DFT results

At the HSE level, BaCrF6 [R-3] shows a formation energy of -3.21 eV atom⁻¹.
At the HSE level, TaTi4C5 [I4/m] (remark: doubtful: it includes the strain energy of another functional's geometry) shows a formation energy of -1.02 eV atom⁻¹.
At the r²SCAN level, BaAl2S2Se2 [Cccm] shows a formation energy of -1.64 eV atom⁻¹.
According to HSE, Y2AlC [R-3m] has a calculated energy band gap of 0.00 eV.
According to GGA-PBEsol, ZnS [P3m1] (+2% biaxial strain in the (11-20) plane, other dimensions held) has a calculated energy band gap of 1.86 eV. Experiment gives unstrained ZnS (F-43m) a band gap of 3.7 eV (295 K, optical transmission).
At the HSE level, Cd4SSe3 [Pm] shows a formation energy of -0.75 eV atom⁻¹.
At the LDA level, NaCl-type SrS shows a K_0 of 59 GPa. Measurements on it find a bulk modulus of 58 GPa (powder).
At the PET-MAD-S 1.6 (machine-learned potential) level, Pd6AgAu3Sn2 [Cm] shows a lowest zone-centre optic mode frequency (negative when imaginary) of 54.11 cm-1.
At the HSE level, NiPt [R-3m] (remark: without LO-TO splitting) shows a highest phonon wavenumber at q = 0 (without LO–TO splitting) of 226 cm-1.
According to HSE, LiCa2PSe [P4/mmm] (-1.5% biaxial strain in the (001) plane) has a calculated minimum vertical band gap of 2.070 eV.
According to r²SCAN, CsAcSeTe [R3m] has a formation energy of -1.94 eV atom⁻¹.
According to GFN1-xTB (tight binding), AlGa2PAs2 [I-4m2] has a K_0 of 63 GPa.